| formula | space group | case | lab value | theory | remark | bulk modulus [GPa] |
|---|---|---|---|---|---|---|
| Mg$_{2}$SnPI$_{3}$ | #123 | - | - | SevenNet-l3i5 (machine-learned potential) | - | 43 |
| ceria (CeO2) | Fm-3m | - | bulk modulus 230 GPa (cerianite, powder, isothermal, K' assumed 4, diamond anvil cell XRD) | DFT-PBE | - | 172 |
| CrNbVN$_{3}$ | #189 | - | - | PET-OMat-S (machine-learned potential) | - | 273 |
| HfSSe | #156 | - | - | PBE+D3(BJ) | - | 37 |
| Sc$_{2}$AlN$_{3}$ | #164 | - | - | SevenNet-0 (machine-learned potential) | - | 241 |
| ScGaN$_{2}$ | #123 | - | - | PET-OMat-S (machine-learned potential) | - | 191 |
| W4Mo3 | Fmmm | - | - | PET-OMat-S (machine-learned potential) | - | 274 |
| MgZnS$_{2}$ | #123 | on the lattice of MgZnSe2 | - | DFT-PBE | - | 38 |
| HfNb$_{3}$O$_{8}$ | #71 | - | - | MACE-MPA-0 (machine-learned potential) | - | 224 |
| Zn$_{5}$S$_{4}$Te | #119 | - | - | Stillinger-Weber (force field) | - | 88 |
| h-ScN | P63/mmc | started as wurtzite | ScN (Fm-3m): bulk modulus 221 GPa (powder, synchrotron XRD in a diamond anvil cell to 53.9 GPa) | DFT-PBEsol | - | 172 |
| Sn$_{2}$GeSiO$_{8}$ | #65 | - | - | DFT-PBE | - | 204 |
| HfNbTi$_{2}$O$_{8}$ | #47 | - | - | MACE-MPA-0 (machine-learned potential) | - | 204 |
| As1 Br2 K1 Sn2 | P-6m2, #187 | - | - | DFT-r2SCAN | - | 30 |
| TaGe | #194 | - | - | MACE-MPA-0 (machine-learned potential) | - | 115 |
| HgZnSe$_{2}$ | #160 | - | - | MACE-MPA-0+D3(BJ) (machine-learned potential) | - | 53 |
| GeBi$_{2}$In$_{2}$Te$_{7}$ | #164 | - | - | rVV10 | - | 34 |
| InP (indium phosphide) | - | - | bulk modulus 71 GPa (from measured elastic constants) | DFT-PBEsol | - | 67 |
| MnCr$_{2}$O$_{4}$ (manganese chromite) | #109 | - | MnCr2O4 (Fd-3m): bulk modulus 212 GPa (powder, 300 K, synchrotron XRD in helium-loaded diamond-anvil cell) | rigid-ion Morse (force field) | doubtful | 168 |
| fluorite-type magnesium fluoride | - | - | MgF2 (rutile, P42/mnm): bulk modulus 99.6 GPa (isothermal, converted from adiabatic, ultrasonic) | DFT-PBEsol | - | 114 |
| TlInN2 | Cm | - | - | DFT (LDA) | - | 127 |
| Ag | Fm-3m | - | bulk modulus 100.7 GPa (300 K) | GFN1-xTB (tight binding) | - | 113 |
| Ni$_{3}$AgMg$_{4}$ | #65 | - | - | PET-OMat-S (machine-learned potential) | - | 83 |
| YSb (yttrium antimonide) | #225 | on the lattice of YAs | unstrained YSb (NaCl type, Fm-3m): bulk modulus 66 GPa | DFT (LDA) | - | 143 |
| Ba$_{3}$ZrSn$_{2}$O$_{9}$ | #123 | - | - | rigid-ion Morse (force field) | - | 163 |
| NiSi2 | Fm-3m | - | - | optB88-vdW | - | 132 |
| hexagonal tungsten carbide | - | - | bulk modulus 383.8 GPa (polycrystal, ultrasonic velocities to 14 GPa) | CHGNet 0.3.0 (machine-learned potential) | - | 225 |
| Li$_{3}$BiTe$_{3}$ | #161 | - | - | DFT-PBEsol | - | 19 |
| Ba$_{3}$TaTi$_{2}$O$_{9}$ | #123 | - | - | SevenNet-l3i5 (machine-learned potential) | - | 138 |
| CoPt$_{2}$Cu | #10 | - | - | MACE-MPA-0 (machine-learned potential) | - | 212 |
| Zn8S5Se3 | P3m1 | - | - | MACE-MPA-0 (machine-learned potential) | - | 64 |
| BP (boron phosphide) | #194 | - | BP (cubic zinc-blende, F-43m): bulk modulus 179 GPa (single crystal, 300 K, single-crystal synchrotron XRD in diamond anvil cell) | DFT (LDA) | - | 75 |